Calculated properties

With DFT-PBEsol, we obtain for SnHfSi2O8 [Imm2] (+1.6% (001) biaxial strain, out-of-plane dimension fixed) a mh* (harmonic average over directions) of 1.664 m0, an E_strain of 6.238 meV atom⁻¹ and an avg. in-plane stress (+ = tension) of 6.424 GPa.
Calculations on InAlO3 [Pm-3m] with DFT-PBEsol yield a formation energy from the elements of -2.0 eV/atom.
Calculations on TiVC2 [R-3m] ((11-20)-plane biaxial strain: -3%) with DFT-PBE yield an electronic density of states near the Fermi level (within about 0.2 eV) of 0.395 states/eV per atom, an average vF of 4.186 10⁵ m/s and an avg. in-plane stress (+ = tension) of -20.50 GPa.
Calculations on Mn2AuAl [P4/mmm] with DFT-PBE (remark: doubtful: it includes the strain energy of another functional's geometry) yield a formation energy from the elements of -0.1 eV/atom.
With DFT-PBE, we obtain for Ta8C5 [R-3m] (-1.5% strain applied along the [0001] axis) an electronic density of states near the Fermi level (within about 0.4 eV) of 0.427 states/eV per atom, an E_strain of 3.146 meV atom⁻¹ and a tension-positive uniaxial stress of -4.624 GPa.
Calculations on Co2Si [P63/mmc] with DFT (LDA) yield an electronic density of states near the Fermi level (within about 0.2 eV) of 0.877 states/eV per atom.
Calculations on half-Heusler ZrCoAs with DFT-PBEsol yield a mh* (harmonic average over directions) of 1.198 m0, a Voigt–Reuss–Hill shear modulus of 88.99 GPa, an E_VRH of 226.9 GPa, a second-order elastic constant C11 of 299.8 GPa and a second-order elastic constant C12 of 102.0 GPa.
Calculations on wurtzite SiGe [P63mc] with PW91 yield a lowest optical phonon frequency at Γ (imaginary shown as negative) of 70.24 cm^-1.
With PBE+D3(BJ), we obtain for PtS2 [P-3m1] a second-order elastic constant C44 of 49.10 GPa and an isotropic Poisson ratio (VRH) of 0.183.
With DFT-PBEsol, we obtain for HfNF [F-43m] a volume of 11 Å³/atom.
Calculations on KSrNbPO6 [F-43m] with MACE-MPA-0 (machine-learned potential) yield a longitudinal sound velocity vl (polycrystalline) of 7.604 km s⁻¹, a transverse sound velocity vt of the polycrystalline aggregate of 4.243 km s⁻¹ and a θD from the mean sound velocity of 624.7 K.
With DFT-PBEsol, we obtain for Ba2Cu2PSb [P-6m2] ((0001)-plane biaxial strain: -1%) an electronic density of states near the Fermi level (within about 0.2 eV) of 0.244 states/eV per atom and an avg. in-plane stress (+ = tension) of -1.401 GPa.
With PW91, we obtain for GeZrO3 [Amm2] a mh* (harmonic average over directions) of 0.870 m0.
With PET-OMat-S (machine-learned potential), we obtain for In2GaAlSb4 [Fmm2] a volume of 33 Å³/atom.
With DFT-PBEsol, we obtain for SnO2 [P6_3/mmc] a volume of 29 Å³/atom. Experiment gives SnO2 (P42/mnm) a volume of 11.92 Å³/atom (diffraction).
With DFT-PBEsol, we obtain for bronze-phase TiO2 (-2% strain applied along the [010] axis) an average electron effective mass of 1.93 m0. As measured, unstrained TiO2 (anatase, I41/amd) has an electron mass of 1 m_e (single crystal).
With GW (G₀W₀@PBE), we obtain for SrH2 [Fm-3m] a calculated minimum direct band gap of 4.917 eV.
With r2SCAN+rVV10, we obtain for full-Heusler TaFe2Al [Fm-3m] a Voigt–Reuss–Hill shear modulus of 165.2 GPa, an E_VRH of 404.3 GPa, an isotropic Poisson ratio (VRH) of 0.224, a longitudinal sound velocity vl (polycrystalline) of 6.617 km s⁻¹, a transverse sound velocity vt of the polycrystalline aggregate of 3.948 km s⁻¹ and a θD from the mean sound velocity of 560.3 K.
Calculations on MnPtP [F-43m] with DFT-PBE yield a lowest optical phonon frequency at Γ (imaginary shown as negative) of 206.4 cm^-1.
With DFT-PBEsol, we obtain for a 2D form of Re2S3Se (remark: doubtful) a WF of 4.3 eV.
With DFT-PBEsol, we obtain for 3R-CuInO2 a lowest optical phonon frequency at Γ (imaginary shown as negative) of 125.5 cm^-1.
With DFT (LDA), we obtain for NbWO4 [Cmmm] ((100)-plane biaxial strain: -0.8%) a maximum distance from W to its first-shell neighbors of 2.013 Å and an εzz (z normal to the (100) plane) of 0.259 %.
With WC, we obtain for B1 CdTe (keeping the HgTe lattice) an electronic density of states near the Fermi level (within about 0.2 eV) of 0.441 states/eV per atom and an average vF of 5.815 10⁵ m/s.
With DFT-PBEsol, we obtain for RuCoNi2Si8 [P4mm] ((100)-plane biaxial strain: -1.5%) a calculated energy gap of 0.0 eV.
Calculations on MgSnO3 [P4mm] with DFT (LDA) yield a calculated energy gap of 1.1 eV. As measured, MgSnO3 (phase not stated) has an optical gap of 3.38 eV (film, direct allowed, spray-deposited from 1:1 Mg:Sn solution, annealed at 500 C, Tauc plot).
Calculations on GaAl3O6 [Cm] (-1% strain applied along the [100] axis) with PET-MAD-S 1.6+D3(BJ) (machine-learned potential) yield an E_strain of 0.582 meV atom⁻¹ and a tension-positive uniaxial stress of -1.962 GPa.
With CHGNet 0.3.0 (machine-learned potential), we obtain for H4Pb2CuO4Cl2 [P4mm] (+2% biaxial strain in the (001) plane, other dimensions held) an E_strain of 2.532 meV atom⁻¹ and an avg. in-plane stress (+ = tension) of 1.193 GPa.
Calculations on cubic AlSb with DFT (LDA) yield a calculated minimum direct band gap of 1.364 eV. Measurements on AlSb (F-43m) find a smallest direct gap of 2.22 eV (single crystal, 300 K, p-type, electroreflectance).
Calculations on NbTi3Si8 [Pmm2] (+2% strain applied along the [100] axis) with rSCAN (remark: doubtful: the average over energy may be far from the value at the Fermi level itself, and can even change the other way) yield an electronic density of states near the Fermi level (within about 0.4 eV) of 0.311 states/eV per atom.
With PET-MAD-S 1.6 (machine-learned potential), we obtain for BiSbTe3 [Cc] a formation energy from the elements of -0.1 eV/atom.
Calculations on Mo5RuAl2 [P-4m2] ((110)-plane biaxial strain: -0.8%) with DFT-PBE (remark: doubtful) yield an electronic density of states near the Fermi level (within about 0.2 eV) of 0.583 states/eV per atom.
With DFT (LDA), we obtain for a 2D form of SnGeSSe (under an in-plane biaxial strain of +2%) (remark: doubtful) an ionization energy of 5.1 eV.